formula; space group; system; functional; result; measured
PtS; P42/mmc; +1.5% biaxial strain in the (001) plane, other dimensions held; PBE0@PBE; theoretical minimum direct band gap 2.332 eV; unstrained PtS (P42/mmc): optical gap 0.8 eV (300 K, direct)
rhombohedral Fe₂Co₃Pt₃; R3̄m, No. 166; -; RPBE; "density of electronic states g(E) within roughly 0.2 eV on either side of the Fermi level 0.942 states/eV per atom; spin polarisation of the electronic states near the Fermi level -65.71 %; largest local magnetic moment (spin contribution) 2.867 μB"; -
rhombohedral NaHgAs₃O₆; R3, No. 146; -; MACE-MPA-0 (machine-learned potential); "c11 17.72 GPa; c12 20.48 GPa; c13 11.28 GPa; c33 46.00 GPa; c44 -3.73 GPa"; -
Zr3GeO8; Cm; -; mBJ; conduction-band effective mass 1.11 m0; -
hexagonal ordered InGa₀.₅Al₀.₅Se₃; P6̄m2, No. 187; -; r²SCAN+D4; theoretical VBM–CBM gap 0.0 eV; -
Ge2Bi2Te5; Cm; +1.5% uniaxial strain along [100]; r²SCAN; maximum distance from Bi to its first-shell neighbors 3.468 Å; -
Ge7Si; Pmm2; +3% biaxial strain in the (100) plane, other dimensions held; GGA-PBE; "energy relative to the unstrained structure 19.02 meV atom⁻¹; mean in-plane stress σ∥ (positive = tensile) 3.984 GPa"; -
trigonal PtGeSb₂Te₅; P3m1, No. 156; +1.5% biaxial strain in the (0001) plane; DFT-LDA; density of electronic states g(E) within roughly 0.2 eV on either side of the Fermi level 0.731 states/eV per atom; -
cubic CsRbSnI₆; F4̄3m, No. 216; +1.5% uniaxial strain along [111]; HSE; theoretical minimum direct band gap 0.725 eV; -
orthorhombic TiNiAl₄; Amm2, No. 38; +3% shear strain between [100] and [001]; GGA-PBEsol; "average distance from each atom to its closest neighbor 2.564 Å; shortest Ti–X distance (X in the first shell) 2.668 Å; maximum distance from Ti to its first-shell neighbors 2.955 Å"; -
ordered Hf₀.₇₅Ti₀.₂₅S₀.₂₅Se₁.₇₅; -; nanosheet; GGA-PBEsol; ionization potential (IP) 5.4 eV; -
fluorite-type tin dioxide; -; -; revPBE; average volume per atom 11 Å³ per atom; SnO2 (P42/mnm): volume 11.91 Å³/atom (diffraction)
hexagonal Co₂CuAl; P6̄m2, No. 187; -; GGA-PBE; theoretical VBM–CBM gap 0.0 eV; -
Zr2CO; Fd-3m; -; GGA-PBE; average volume per atom 13 Å³ per atom; -
w-boron nitride; P6₃mc, No. 186; at 8 GPa; GGA-PBE; theoretical VBM–CBM gap 5.2 eV; BN (h-BN, P63/mmc) at ambient pressure: band gap 6.1 eV
tetragonal CuGa₅Se₈; P4̄2m, No. 111; -1.2% uniaxial strain along [110]; GGA-PBEsol; average volume per atom 23 Å³ per atom; -
3R-MoSSe; R3m, No. 160; -; HSE06@PBE; theoretical VBM–CBM gap 1.1 eV; MoSSe (Janus 1H monolayer, P3m1): optical gap 1.75 eV (monolayer, 77 K, photoluminescence)
tetragonal yttrium nickel borocarbide; I4/mmm, No. 139; -2% biaxial strain in the (001) plane; GGA-PBE; "density of electronic states g(E) within roughly 0.2 eV on either side of the Fermi level 0.498 states/eV per atom; energy relative to the unstrained structure 8.142 meV atom⁻¹; mean in-plane stress σ∥ (positive = tensile) -6.404 GPa"; -
PdAu; R-3m; -; PET-OMat-S (machine-learned potential); E_f -0.1 eV atom⁻¹; -
rhombohedral MnCoO₃; R3̄, No. 148; -; SevenNet-0 (machine-learned potential); "c44 39.56 GPa; isotropic Poisson ratio (VRH) 0.339; longitudinal sound speed in the polycrystalline material 6.032 km s⁻¹; isotropic aggregate VS 2.974 km s⁻¹; Debye temperature (elastic) 460.9 K"; -
rhombohedral AgBiSeTe; R3m, No. 160; +1.2% biaxial strain in the (11-20) plane; revPBE+D3(BJ); "directionally averaged hole effective mass (harmonic mean) 0.265 m0; energy relative to the unstrained structure 0.436 meV atom⁻¹; mean in-plane stress σ∥ (positive = tensile) 0.194 GPa"; -
trigonal ordered AlSe₀.₇₅S₀.₂₅; P3m1, No. 156; -1.5% biaxial strain in the (0001) plane; PET-OMAD-S+D3(BJ) (machine-learned potential); average volume per atom 22 Å³ per atom; -
rhombohedral Ti₄WC₅; R3̄m, No. 166; +1% uniaxial strain along [0001]; GFN1-xTB (tight binding); "energy relative to the unstrained structure 1.039 meV atom⁻¹; axial stress under uniaxial loading (tensile positive) 3.339 GPa"; -
tetragonal Na₂MnF₄; I4/mmm, No. 139; -; GGA-PBEsol; largest local magnetic moment (spin contribution) 4.464 μB; -